Computed values

Crystal; Symmetry; System; Method; Remark; Result; expt.
AuAlSSe; Cc; -; PBE0@PBE; -; calculated band gap E_g 2.83 eV; -
zinc-blende CdTe; F-43m; +1.2% biaxial strain in the (001) plane; PET-OMAD-S (machine-learned potential); -; "strain energy per atom 1.137 meV atom⁻¹; mean in-plane stress (negative in compression) 0.458 GPa"; -
SnV2S6; -; sheet; DFT (PBE); -; electron work function 5.89 eV; -
Al4PAs2Sb; Pm; uniaxial strain ∥ [001]: +2.4%; DFT (PBEsol); -; electron effective mass 0.24 m₀; -
WN; P63/mmc; -3% biaxial strain in the (0001) plane; DFT (PBEsol); -; mean atomic volume 9.6 Å³ per atom; unstrained WN (P-6m2): volume 10.23 Å³/atom (diffraction)
V2WMo2C5; R-3m; -; MACE-MPA-0 (machine-learned potential); -; mean atomic volume 9.9 Å³ per atom; -
SrCo2ZrO6; P4/mmm; -; SevenNet-0 (machine-learned potential); without LO-TO splitting; highest phonon wavenumber at q = 0 (without LO–TO splitting) 671 1/cm; -
tungsten disulphide; P63/mmc; (0001)-plane biaxial strain: +0.8%; PBE+D3(BJ); -; mean atomic volume 17.6 Å³ per atom; unstrained WS2 (P63/mmc): volume 17.68 Å³/atom (diffraction)